First-principles data

Formula; Space group; Theory; Result; lab value
Fe₃Ga₃Ge₄; No. 229; r²SCAN; bulk elastic modulus 98 GPa; -
delafossite CuScO2; R-3m; HSE06; calculated minimum vertical gap between the valence and conduction bands 3.65 eV; optical gap = 3.88 eV (3-layer polytype, powder, UV-vis absorption spectra)